First-principles data

## ordered Cd0.75Hg0.25Te (R3m)
r²SCANh results
calculated electronic band gap: 0.98 eV
experimental value: Cd0.75Hg0.25Te (alloy, F-43m): optical gap = 1.15 eV (film, electrodeposited as x = 0.72, annealed at 300 C with Hg loss, optical absorption)

## Cu2P (Fm-3m)
HSEsol results
calculated electronic band gap: 0.00 eV

## Na2GeBr4 (Cmmm)
HSE06 results
calculated electronic band gap: 3.57 eV

## Ti2Sn (P-62m)
HSEsol results
calculated electronic band gap: 0.00 eV

## BeS (F-43m), on the lattice of BeSe
HSE06 results
calculated electronic band gap: 4.41 eV
experimental value: unstrained BeS (F-43m): band gap = 5.5 eV

## LaTiN2 (R-3m)
r²SCAN+SOC results
calculated electronic band gap: 0.00 eV

## LiRuAs2O6 (R3)
HSE06 results
remark: not the ground state; doubtful
calculated electronic band gap: 1.97 eV

## LiNiH3 (Pm-3m)
MS1 results
calculated electronic band gap: 0.00 eV

## AlGeSi6 (R3), on the lattice of SnGeSi6
PBEsol results
calculated electronic band gap: 0.00 eV

## Zr8Co2NiPt (P422)
HSE03 results
calculated electronic band gap: 0.00 eV

## ordered Hg0.75Cd0.25S (P-43m), on the lattice of Hg3ZnS4
LDA results
calculated electronic band gap: 0.00 eV

## Sn4SiGe5 (R3m)
PBEsol results
calculated electronic band gap: 0.00 eV

## epsilon-InSe
HSE06+D3 results
calculated electronic band gap: 1.23 eV
experimental value: band gap = 1.31 eV (4 K, near-band-edge photoluminescence peak)

## CaLaCd2Si2 (Imm2)
r2SCAN results
calculated electronic band gap: 0.00 eV

## CdS (P3221)
rVV10 results
calculated electronic band gap: 0.71 eV
experimental value: CdS (P63mc): band gap = 2.58 eV (at 1.3 K)

## Hf2IrCu (Fm-3m)
HSE06 results
calculated electronic band gap: 0.00 eV

## Ti3Pb (P63/mmc)
PBEsol+DMFT results
calculated electronic band gap: 0.00 eV

## SrAgI2Br (C2)
DD-RSH-CAM results
calculated electronic band gap: 4.70 eV

## Mg2ZnSTe2 (Imm2)
HSE06 results
calculated electronic band gap: 2.50 eV

## Pb2CdS3 (Immm), +3% biaxial strain in the (001) plane
DD-RSH-CAM results
calculated electronic band gap: 1.13 eV

## YRuGa5 (P4/mmm)
LDA results
calculated electronic band gap: 0.00 eV

## V2Ni3 (I4/mmm)
HSE06 results
calculated electronic band gap: 0.00 eV

## ordered CdS0.2Se0.6Te0.2 (R3m)
r2SCAN results
calculated electronic band gap: 0.00 eV

## ordered In0.6Al0.4P0.8Sb0.2 (Imm2), +1.6% uniaxial strain along [100]
DD-r²SCANH results
calculated electronic band gap: 1.54 eV

## ScY2AlO6 (C2/m), on the lattice of ScIn2AlO6
HSE06 results
calculated electronic band gap: 5.88 eV

## Lu2RuNi3 (R-3m)
LDA results
calculated electronic band gap: 0.00 eV

## CaIrO3-type MgGeO3
RS-DDH results
calculated electronic band gap: 5.69 eV
experimental value: MgGeO3 (Pbca): optical gap = 5.68 eV (polycrystal, 295 K, diffuse reflectance)

## A-Gd2O3, -3.6% biaxial strain in the (10-10) plane
HSE06 results
calculated electronic band gap: 5.24 eV
experimental value: unstrained Gd2O3 (Ia-3): band gap = 5.3 eV (approximate)

## HfSnS2Te2 (P3m1), +1% uniaxial strain along [11-20]
HISS results
calculated electronic band gap: 0.00 eV

## MgZn2Te3 (Pmn21)
HSE06 results
calculated electronic band gap: 2.46 eV

## RbCd4P2As (P4/mmm)
sX-LDA results
calculated electronic band gap: 0.57 eV

## Sc2SiAl (Pmma), on the lattice of Sc2GaAl
PBEsol results
calculated electronic band gap: 0.00 eV